Calculated properties

Within r²SCAN0, half-Heusler BiGdPd is found to have an orientation-averaged shear modulus G of 45.4 GPa, a tensile modulus (isotropic) of 116 GPa, a polycrystalline Poisson's ratio ν of 0.282, an elastic modulus C11 of 147 GPa, an elastic modulus C12 of 60.1 GPa and an elastic modulus C13 of 60.1 GPa. In experiments on it, the Young's modulus is 102 GPa (half-Heusler, polycrystal, PEM). Within r²SCAN0, Cr₂K₃P₃S₁₂ (P2₁/c) (remark: it relaxed far from the starting structure) is found to have a spin moment of chromium of 2.84 Bohr magnetons. Within vdW-DF-cx, O₃ScSm (Pnma) is found to have a unit-cell parameter a of 5.760 Å, a length of lattice vector b of 7.930 Å and a unit-cell parameter c of 5.495 Å. Experiment gives it a = 5.759, b = 7.963, c = 5.528 Å (orthorhombic perovskite, Pnma setting, powder X-ray diffraction, on the paper's own axes). Within PBE+U, BaF₄Mn (Cmc2₁) is found to have a formation energy per atom of -3.6 eV atom⁻¹. Within SCAN, spinel CdCr₂S₄ (Fd3̄m) is found to have a spin moment of chromium of 2.74 Bohr magnetons. As measured, it has an ordered moment of 3 μB (normal cubic spinel, single crystal, for Cr, 2 K, SQUID magnetometry). Within CAM-B3LYP, Cu₃LiS₄Ti (P4̄3m) (on the r2SCAN structure) is found to have a calculated E_gap of 5.4 eV. In the lab, Cu3LiS4Ti (P-43m) shows a band gap of 2.23 eV (powder, diffuse reflectance). Within RPA, Al (on the r2SCAN structure) is found to have a bulk modulus B of 85 GPa. As measured, it has a bulk modulus of 70 GPa (approximate). Within LDA, chalcopyrite CuGaSe2 (I-42d) is found to have an elastic modulus C33 of 105 GPa, an elastic modulus C44 of 45.7 GPa and an elastic modulus C66 of 46.4 GPa. FePb₄S₁₄Sb₆ (P2₁/c) was studied in MS2, where its cell volume per atom equals 24 Å^3/atom. Experiment gives it a volume of 24.27 Å³/atom (296 K, diffraction). zinc-blende GaSb (F-43m) (on the r2SCAN+rVV10 structure) was studied in PBE0, where its calculated E_gap equals 1.4 eV. In the lab, it shows a band gap of 0.8 eV (80 K, optical absorption edge). CsCl-type InPd was studied in RPBE, where its cell volume per atom equals 19 Å^3/atom. B₆P (R3̄m) was studied in AM05, where its unit-cell parameter a equals 5.968 Å and its unit-cell parameter c equals 11.792 Å. When it is measured, a = 5.99, c = 11.84 Å (rhombohedral).